Calculated properties

[DFT-PBE] CaGa5 (F-43m), at 0.5 GPa: average volume per atom = 20 Å³ per atom
[MACE-MPA-0 (machine-learned potential)] LaZnSb2 (P4/nmm) (remark: doubtful: it relaxed to a cell whose proportions differ from the given one's by over 8%): softest optical mode frequency at q = 0 (negative if unstable) = 26.12 cm^-1
[PET-OMAD-S (machine-learned potential)] ordered Sn0.5Ge0.5S (P4/mmm): elastic constant C44 = 14.31 GPa, Poisson's ratio νH in the Hill approximation = 0.319, polycrystalline longitudinal elastic wave velocity vl = 4.615 km/s, transverse acoustic velocity vT in polycrystalline form = 2.381 km/s, Debye temperature from elastic constants = 285.9 K
[MACE-MPA-0 (machine-learned potential)] AlTaO4 (Cmc21), +1.5% biaxial strain in the (001) plane: average volume per atom = 12 Å³ per atom [experimental value: unstrained AlTaO4 (C2/m): volume 11.73 Å³/atom (diffraction)]